DFT results

SrHfSb₂Te₂ (P4mm, tetragonal); PBE (remark: without LO-TO splitting); highest zone-center phonon frequency 142 cm⁻¹
TiSi₃C₄ (P3m1, trigonal); LDA (remark: without LO-TO splitting); highest zone-center phonon frequency 864 cm⁻¹
TaZrSi₂ (R3̄m, rhombohedral); MACE-MPA-0 (machine-learned potential) (remark: without LO-TO splitting); highest zone-center phonon frequency 347 cm⁻¹
rock-salt zirconium(III) nitride, -1.6% uniaxial strain parallel to [110]; SevenNet-l3i5 (machine-learned potential) (remark: without LO-TO splitting); highest zone-center phonon frequency 468 cm⁻¹
ordered CdS₀.₅Se₀.₅ (P3m1, trigonal), -4.5% isotropic strain within the (0001) plane; MACE-MPA-0 (machine-learned potential) (remark: without LO-TO splitting); highest zone-center phonon frequency 260 cm⁻¹
CdPbO₂ (P4mm, tetragonal); LDA (remark: without LO-TO splitting); highest zone-center phonon frequency 486 cm⁻¹
InAlPAs (R3m), +2.25% shear strain between [1-100] and [0001]; PBE (remark: without LO-TO splitting); highest zone-center phonon frequency 367 cm⁻¹
RbKAl₂F₈ (Cmmm, orthorhombic); PBEsol (remark: without LO-TO splitting); highest zone-center phonon frequency 653 cm⁻¹
Th₂Au (I4/mcm, tetragonal); PBEsol (remark: without LO-TO splitting); highest zone-center phonon frequency 128 cm⁻¹
Cd5Se4Te (Imm2); PET-OMAD-S (machine-learned potential) (remark: without LO-TO splitting); highest zone-center phonon frequency 190 cm⁻¹
ordered MgSe₀.₅S₀.₅ (P6₃mc, hexagonal); PBEsol (remark: without LO-TO splitting); highest zone-center phonon frequency 385 cm⁻¹
Sc₃Y₂N₅ (I4/mmm, tetragonal); MACE-MPA-0 (machine-learned potential) (remark: without LO-TO splitting); highest zone-center phonon frequency 615 cm⁻¹
Al₂O₃ (aluminum(III) oxide) (R3m, rhombohedral); PBEsol (remark: without LO-TO splitting); highest zone-center phonon frequency 848 cm⁻¹ [observed: Al2O3 (corundum, R-3c): highest zone-centre phonon = 751 cm⁻¹ (ceramic, Raman backscattering)]
MoIrCoNi (Pmmm); SevenNet-l3i5 (machine-learned potential) (remark: without LO-TO splitting); highest zone-center phonon frequency 253 cm⁻¹
In₃Ga₃As₄Sb₂ (P3m1, trigonal); PET-OMat-S (machine-learned potential) (remark: without LO-TO splitting); highest zone-center phonon frequency 234 cm⁻¹
BaTe₂ (barium ditelluride) (I4/mcm, tetragonal), +2% isotropic strain within the (001) plane; PET-OMAD-S (machine-learned potential) (remark: without LO-TO splitting); highest zone-center phonon frequency 175 cm⁻¹
anatase titanium(IV) oxide (I4₁/amd, tetragonal); PET-OMAD-S (machine-learned potential) (remark: without LO-TO splitting); highest zone-center phonon frequency 612 cm⁻¹ [observed: highest zone-centre phonon = 639 cm⁻¹ (anatase, powder, Raman)]
KSr₂AsCl₂ (P6̄m2, hexagonal); PET-MAD-S 1.6 (machine-learned potential) (remark: without LO-TO splitting); highest zone-center phonon frequency 206 cm⁻¹
GeSi3 (C2/m), at 3 GPa; PBEsol (remark: without LO-TO splitting); highest zone-center phonon frequency 518 cm⁻¹ [observed: Si0.75Ge0.25 (diamond-type random alloy, Fd-3m): highest zone-centre phonon = 502 cm⁻¹ (film, 300 K, Raman scattering)]
mixed-valence perovskite CsAuCl₃; PBEsol (remark: without LO-TO splitting); highest zone-center phonon frequency 335 cm⁻¹
CuPt-ordered In₀.₅Ga₀.₅P (R3m, rhombohedral); PBEsol (remark: without LO-TO splitting); highest zone-center phonon frequency 351 cm⁻¹ [observed: In0.5Ga0.5P (alloy, F-43m): highest zone-centre phonon = 372 cm⁻¹ (infrared transmission)]
L12 Ni3Mn (Pm-3m); PBEsol (remark: without LO-TO splitting); highest zone-center phonon frequency 300 cm⁻¹
Na7AgB4O10 (P1); MACE-MPA-0 (machine-learned potential) (remark: without LO-TO splitting); highest zone-center phonon frequency 1299 cm⁻¹
ScGe₂SbSe₅ (P3m1, trigonal); rVV10 (remark: without LO-TO splitting); highest zone-center phonon frequency 250 cm⁻¹
ScYO₃ (P3m1, trigonal); SevenNet-l3i5 (machine-learned potential) (remark: without LO-TO splitting); highest zone-center phonon frequency 541 cm⁻¹
B8 aluminum monophosphide, -0.5% isotropic strain within the (0001) plane; PBEsol (remark: without LO-TO splitting); highest zone-center phonon frequency 425 cm⁻¹
chalcopyrite CGSe, +1% uniaxial strain parallel to [110]; PBEsol (remark: without LO-TO splitting); highest zone-center phonon frequency 242 cm⁻¹ [observed: unstrained CuGaSe2 (I-42d): highest zone-centre phonon = 257 cm⁻¹ (polarised infrared reflectivity)]
Heusler Ni₂ZnGe, at 1.5 GPa; PBEsol (remark: without LO-TO splitting); highest zone-center phonon frequency 225 cm⁻¹
Ti₂CdPb (Pmmm, orthorhombic), +0.75% isotropic strain within the (001) plane; WC (remark: without LO-TO splitting); highest zone-center phonon frequency 224 cm⁻¹
W₆PtCu (Pm3̄, cubic); EAM (force field) (remark: without LO-TO splitting); highest zone-center phonon frequency 292 cm⁻¹
Si₂CGe (I4̄2d, tetragonal), biaxially strained by +2% in the (001) plane, cell otherwise fixed; PET-MAD-S 1.6+D3(BJ) (machine-learned potential) (remark: without LO-TO splitting); highest zone-center phonon frequency 652 cm⁻¹
SnP₃ (tin triphosphide) (R3̄m, rhombohedral), +1.5% uniaxial strain parallel to [0001]; PBE (remark: without LO-TO splitting); highest zone-center phonon frequency 393 cm⁻¹